Simulation summary

Ga5AlP5As (space group Cm), -0.5% biaxial strain in the (001) plane; LDA; maximum first-shell bond length around aluminum 2.475 Å; lattice strain perpendicular to the (001) planes 0.367 %
Y2Al3BN6 (space group P3m1); HSE06; computed lowest direct bandgap 2.740 eV
In4TeSeS2 (space group Pm); HSE06@PBE; computed band gap E_g 1.05 eV
LaLuY2O6 (space group P3m1), -1.5% biaxial strain in the (0001) plane; MACE-MPA-0 (machine-learned potential); cell volume per atom 14.0 Å³ per atom
RuRhCo2 (space group P3m1); SevenNet-l3i5 (machine-learned potential); formation enthalpy 0.10 eV/atom
Ga6PNAs4 (space group Pmm2); PET-OMat-S (machine-learned potential); modulus of rigidity (Hill average) 42.90 GPa; Hill Young's modulus E_H 106.7 GPa; Voigt-Reuss-Hill Poisson ratio ν_VRH 0.243; theoretical Vickers hardness (H_v, empirical model) 6.478 GPa; longitudinal wave speed c_L in a polycrystal 5.003 km s⁻¹; transverse wave speed c_T in a polycrystalline solid 2.914 km s⁻¹
Sr3Mn2WO9 (space group P63mc); PBE+U; largest local magnetic moment (spin contribution) 4.360 μ_B
scandium aluminate (space group R3m); PBE; cell volume per atom 10.6 Å³ per atom; vs experiment: ScAlO3 (Pnma): volume = 9.30 Å³/atom (diffraction)
InGaAl2O6 (space group Cm), ε_[100] = -1%, uniaxial; PBE (remark: doubtful); harmonic mean of the directional hole effective masses 4.463 m_0
HgAuAlO4 (space group R3m); PBEsol; formation enthalpy -1.02 eV/atom
SnZnO2 (space group P4mm); LDA (VWN) (remark: doubtful); harmonic mean of the directional hole effective masses 1.046 m_0
B2NP (space group P-6m2); LDA; m_e* 0.29 m_0
rhombohedral germanium selenide; PET-OMat-S (machine-learned potential); second-order elastic constant C44 28.47 GPa; Voigt-Reuss-Hill Poisson ratio ν_VRH 0.247; longitudinal wave speed c_L in a polycrystal 3.482 km s⁻¹; transverse wave speed c_T in a polycrystalline solid 2.019 km s⁻¹; Debye characteristic temperature from elastic data 231.5 K
Zr2CrB2 (space group P4/mbm); r2SCAN (remark: not the ground state); N(E) within ~0.2 eV of E_F 0.629 states/eV per atom; spin polarization near E_F -65.73 %; largest local magnetic moment (spin contribution) 2.095 μ_B
indium phosphide (space group P63mc), external pressure of 10 GPa; r²SCAN+D4; computed lowest direct bandgap 1.796 eV; vs experiment: InP (P63mc): band gap = 1.42 eV (nanostructure, 300 K, photoluminescence)
TlAlAs2 (space group P4/mmm), at 1.5 GPa; revPBE (remark: doubtful); N(E) within ~0.2 eV of E_F 0.397 states/eV per atom